According to DFT (r2SCAN), hexagonal Hf3RhCo2Al3 in P-62m has a volume of 16 Å³/atom. At the MACE-MPA-0 (machine-learned potential) level, 2H-CuGaO2 in P63/mmc (+1% [0001] uniaxial strain) shows a volume of 12 Å³/atom. As measured, unstrained CuGaO2 (R-3m) has a volume of 11.32 Å³/atom (diffraction). At the PET-OMat-S (machine-learned potential) level, monoclinic Mn2Fe2PtNi3 in C2/m shows a volume of 12 Å³/atom. According to B3LYP, cubic Sn3P4 in P-43m has a volume of 27 Å³/atom. At the hybrid DFT (HSE06) level, rhombohedral ordered Mg0.375Hg0.625S in R3m (external pressure of 1 GPa) shows a volume of 24 Å³/atom. According to DFT (PBEsol), tetragonal TaIrGe in P-42m has a volume of 18 Å³/atom. According to rVV10, C18Br2F10N2S2 in P21/c (at 2 GPa) has a volume of 13 Å³/atom. Measurements on C18Br2F10N2S2 (P21/c) at ambient pressure find a volume of 14.10 Å³/atom (110 K, diffraction). According to GAM, orthorhombic Ga2AlN3 in C222 has a volume of 12 Å³/atom. At the DFT (PBEsol) level, monoclinic Cd2HgS2Te in Cm (external pressure of 2 GPa) shows a volume of 27 Å³/atom. At the rVV10 level, monoclinic C7H3F2Sb in P21/m shows a volume of 13 Å³/atom. According to PET-OMat-S (machine-learned potential), GaNbO4 in C2/m (-0.75% uniaxial strain along [100]) has a volume of 13 Å³/atom. Experiment gives unstrained GaNbO4 (C2) a volume of 12.59 Å³/atom (diffraction). According to MS2, tetragonal MgC2 in P42/mnm ((001)-plane biaxial strain: -0.8%) has a volume of 12 Å³/atom. At the DFT (r2SCAN) level, trigonal ordered AgIn0.5Ga0.5O2 in P-3m1 shows a volume of 13 Å³/atom. At the DFT (PBEsol) level, CaLu2TiP4 in P2/m shows a volume of 19 Å³/atom. At the DFT (r2SCAN) level, monoclinic PdNiGe2 in P21/m shows a volume of 15 Å³/atom. At the rev-vdW-DF2 level, 2H-NbS2 (remark: doubtful: a label or description may not fit the structure that was computed) shows a volume of 19 Å³/atom. According to DFT (r2SCAN), monoclinic Pb2CdSnSe2S2 in Pm ((100)-plane biaxial strain: -0.8%) has a volume of 26 Å³/atom. According to DFT (PBEsol), Ag4InSn2Sb in Pmm2 has a volume of 21 Å³/atom. At the DFT (r2SCAN) level, orthorhombic Co4RhNiAl6 in Imm2 (remark: doubtful) shows a volume of 12 Å³/atom. At the DFT (PBEsol) level, monoclinic HfZr2Pd4As4 in Pm (+0.75% [001] uniaxial strain) shows a volume of 18 Å³/atom. At the DFT (PBEsol) level, TaNbNi in Fmmm shows a volume of 15 Å³/atom. At the MACE-MPA-0 (machine-learned potential) level, orthorhombic Al5N3PAs in Imm2 (remark: doubtful: it relaxed to a cell whose proportions differ from the given one's by over 8%) shows a volume of 14 Å³/atom. At the hybrid DFT (HSE06) level, monoclinic Rb4CuAu3O8 in Cm (external pressure of 1 GPa) shows a volume of 21 Å³/atom. At the DFT (LDA) level, orthorhombic FeB in Cmcm (magnetic configuration: parallel) shows a volume of 8 Å³/atom. Measurements on FeB (Pnma) find a volume of 8.23 Å³/atom (300 K, diffraction). At the PET-MAD-S 1.6 (machine-learned potential) level, orthorhombic LaZn2 in Imma ((010)-plane biaxial strain: -1.5%) shows a volume of 22 Å³/atom. Experiment gives unstrained LaZn2 (Imma) a volume of 23.00 Å³/atom (diffraction). According to DFT (r2SCAN), trigonal NaAgBaMnV2O8 in P3m1 has a volume of 14 Å³/atom. At the DFT (r2SCAN) level, tetragonal Cd4SnS5 in I4/mmm shows a volume of 21 Å³/atom. According to mBEEF, tetragonal CaCoGe in P4/nmm (external pressure of 9 GPa) has a volume of 17 Å³/atom. At the DFT (PBEsol) level, WAl5 in R32 shows a volume of 15 Å³/atom. According to DFT (LDA), tetragonal WOBr4 in I4 (remark: doubtful) has a volume of 23 Å³/atom. At the optPBE-vdW level, Ga4Al4Sb5As3 in P3m1 (-1.5% biaxial strain in the (11-20) plane) shows a volume of 27 Å³/atom. At the DFT (PBEsol) level, NaLi3Ta4O12 in Im-3 shows a volume of 11 Å³/atom.